First-principles data

- Tl₃PBr₆ (space group Fm-3m), at 1 GPa: PBE0@PBE calculated min. direct gap 1.444 eV
- ordered MoSe₀.₇₅S₁.₂₅ (space group Cm): HSE06@PBE calculated min. direct gap 1.799 eV
- Cs₂TiCl₄Br₂ (space group Imm2): HSEsol calculated min. direct gap 2.833 eV
- half-Heusler LiMgP, uniaxial [110] strain of +1%, laterally clamped: GW (G₀W₀@PBE) calculated min. direct gap 3.386 eV
- α-cristobalite silica (space group P4₁2₁2): DFT (PBE) calculated min. direct gap 5.505 eV [experiment: SiO2 (P42/mnm): optical gap = 8.75 eV (single crystal, 290 K, optical absorption threshold)]
- SrMgHfTiO₆ (space group Pmm2): r2SCANh calculated min. direct gap 4.153 eV
- Si₄C₃Ge (space group P6₃mc), under uniaxial strain of -1.5% in the [0001] direction: hybrid DFT (HSE06) calculated min. direct gap 0.536 eV
- MgS (magnesium sulfide) (space group P6₃mc): HSE06@PBE calculated min. direct gap 4.375 eV